Within DFT-PBEsol, 2H-NbS2 is found to have a cell volume per atom of 18.5 Å3/atom.
Within DFT-r2SCAN, Ho2InGe2 [P4/mbm] is found to have a cell volume per atom of 22.2 Å3/atom. In the lab, Ho2InGe2 (P4/mbm) shows a volume of 21.81 Å³/atom (120 K, diffraction).
Within DFT-r2SCAN, Th2PdSi3 [P6/mmm] is found to have a cell volume per atom of 20.9 Å3/atom.
LiNiZnGe [F-43m, #216] was studied in DFT-r2SCAN, where its cell volume per atom equals 12.3 Å3/atom.
TeSe [P2, #3] was studied in optB86b-vdW, where its cell volume per atom equals 29.5 Å3/atom.
Within r²SCAN+rVV10, TlSnVO4 [R3m, #160] is found to have a cell volume per atom of 20.0 Å3/atom.
CaCuTeF [P4/nmm, #129] was studied in DFT-r2SCAN, where its cell volume per atom equals 18.8 Å3/atom.
Li2PdPt [I4/mmm, #139] was studied in r²SCAN+rVV10, where its cell volume per atom equals 13.4 Å3/atom.